{"formula": "Zn₆Cu₂Ag₂LuLa", "sg": "Imm2, orthorhombic", "xc": "SG4", "N(E) within ~0.4 eV of E_F [states/eV per atom]": 0.460}
{"formula": "Ga₃NPSb", "sg": "P3m1, trigonal", "xc": "HSE", "V/N [Å^3/atom]": 20}
{"formula": "zinc-blende AlP", "xc": "r²SCAN", "remark": "without LO-TO splitting", "highest optical phonon frequency at Γ [cm^-1]": 439, "measured": "zone-centre TO phonon = 439 cm⁻¹ (sphalerite, 298 K)"}
{"formula": "Bi₂Cs₃Br₉", "sg": "P3̄m1, trigonal", "case": "biaxially strained by +3% in the (0001) plane", "xc": "GW (G0W0 from r2SCAN)", "computed energy gap [eV]": 4.2, "measured": "unstrained Bi2Cs3Br9 (P-3m1): optical gap = 2.62 eV (powder, absorption edge)"}
{"formula": "Al₂Ga₂PSb₃", "sg": "Fmm2, orthorhombic", "xc": "LDA", "V/N [Å^3/atom]": 26}
{"formula": "NiPtRu₂", "sg": "Pmm2, orthorhombic", "xc": "r²SCAN", "intrinsic resistivity at 300 K [micro-ohm cm]": 13}
{"formula": "Al₆MgCa₂C₆", "sg": "P3̄1m, trigonal", "xc": "HSE", "remark": "doubtful: it includes the strain energy of another functional's geometry", "mixing energy relative to MgAl₂C₂ and CaAl₂C₂ in the P3̄m1 structure [meV atom⁻¹]": 15.99}
{"formula": "Rb3KTe2", "sg": "P-4m2", "xc": "r²SCAN", "remark": "doubtful", "harmonic average of the effective mass of holes over crystal directions [m_0]": 2.535}
{"formula": "TiRuGe", "sg": "P-62m", "xc": "LDA (VWN)", "N(E) within ~0.2 eV of E_F [states/eV per atom]": 0.639}
{"formula": "InHfN₂", "sg": "P4/mmm, tetragonal", "xc": "GGA-PBEsol", "bulk modulus K [GPa]": 206}
{"formula": "AlZnSc₂", "sg": "P4/mmm, tetragonal", "case": "biaxially strained by +2% in the (110) plane", "xc": "r²SCAN", "out-of-plane strain normal to (110) [%]": -0.824}
{"formula": "TiCdTeO₆", "sg": "P312, trigonal", "xc": "r2SCAN+D3(BJ)", "formation enthalpy [eV/atom]": -1.9}
{"formula": "PtLaSi₂", "sg": "R3̄m, rhombohedral", "xc": "r2SCAN+rVV10", "remark": "doubtful: it includes the strain energy of another functional's geometry", "formation enthalpy [eV/atom]": -1.0}
{"formula": "La₂SeSCl₂", "sg": "Pmn2₁, orthorhombic", "xc": "SevenNet-l3i5 (machine-learned potential)", "polycrystalline shear wave velocity [km/s]": 2.062, "elastic-constant Debye temperature T_D [K]": 236.0}
{"formula": "GaInSb₂O₈", "sg": "P1̄, triclinic", "xc": "LDA", "formation enthalpy [eV/atom]": -1.7}
{"formula": "CuRh₂W", "sg": "I4/mmm, tetragonal", "xc": "PBEsol+DMFT", "computed energy gap [eV]": 0.0}
{"formula": "PtK₂Te₂", "sg": "Cmc2₁, orthorhombic", "xc": "SevenNet-0 (machine-learned potential)", "V/N [Å^3/atom]": 35}
{"formula": "PdCs₂Se₂", "sg": "Immm, orthorhombic", "xc": "SCAN", "average electron effective mass [m_0]": 1.00}
{"formula": "TlAgTe", "sg": "P4/nmm, tetragonal", "xc": "rMS-RPBEl", "remark": "doubtful: it includes the strain energy of another functional's geometry", "total energy with respect to the Pnma structure [meV atom⁻¹]": -3.99}
{"formula": "SnGe₄Si₇", "sg": "P3m1, trigonal", "xc": "GGA-PBEsol", "formation enthalpy [eV/atom]": 0.1}
{"formula": "Al₂YCNO", "sg": "R3̄m, rhombohedral", "xc": "GGA-PBEsol", "bulk modulus K [GPa]": 172}
{"formula": "Al₃ScInN₅", "sg": "R3m, rhombohedral", "case": "[0001] axis strained uniaxially by -1.2%", "xc": "r²SCAN", "V/N [Å^3/atom]": 12}
{"formula": "Zn2PbO4", "sg": "Cmmm", "xc": "GGA-PBEsol", "V/N [Å^3/atom]": 13}
{"formula": "Hf₄ON", "sg": "Cmmm, orthorhombic", "xc": "mBEEF", "computed energy gap [eV]": 0.0}